Compound  Space group  System  Method  Result  experiment
Mg2SnSiN4  Ama2  -  revTPSS  calculated band gap 0.92 eV  -
MnFe6Co  P4/mmm  +1.5% uniaxial strain along [001]  MEAM (force field)  mean atomic volume 11.8 Å3/atom  -
1T-PtSe2  P-3m1  -  r2SCAN+rVV10  mean atomic volume 21.3 Å3/atom  volume 20.18 Å³/atom (diffraction)
Ca2Au2Ga3Al  Cm  -  r2SCAN  mean atomic volume 19.6 Å3/atom  -
CsNa2SbSe4  I-42m  -  PBEsol  B0 18 GPa  -
NaMnO2  P2/c  +1.5% uniaxial strain along [001], other dimensions held  HSE06  maximum local spin moment 3.721 μB  unstrained NaMnO2 (C2/m): ordered moment 2.92 μB (for Mn, neutron powder diffraction)
BaSrMnSbO6  F-43m  -  mBEEF  magnetic moment per atom 0.40 μB per atom  -
NpCuNO  P4/nmm  -  rMS-RPBEl  magnetic moment per atom 0.75 μB per atom  -